According to PBEsol, the (100) surface of SrAl4 (I4/mmm) (8.8 Å film) has a D(E) averaged from about 0.2 eV below to about 0.2 eV above E_F of 0.431 states/eV per atom.

At the PET-OMat-S (machine-learned potential) level, ordered Sc0.8Ga0.2N (C2/m) (remark: without LO-TO splitting) shows an ω_max(Γ) of 603 cm^-1.

According to HSE06, a sheet of yttrium monochloride has an electron work function of 4.73 eV.

At the PBEsol level, CoMoB (P-62m) shows a volume of 10.0 Å³/atom. When CoMoB (Pnma) is measured, the volume is 10.26 Å³/atom (diffraction).